crystal; symmetry; functional; remark; result; experimental value
(110)-oriented InGa₇Sb₈ surface; No. 216; RPBE; relaxed again to a volume 9% larger than its try's; C adsorption energy (RPBE) 4.32 eV; -
NbTe₂; No. 167; r²SCAN+D4; -; mean atomic volume 29 Å3/atom; NbTe2 (C2/m): volume = 26.20 Å³/atom (diffraction)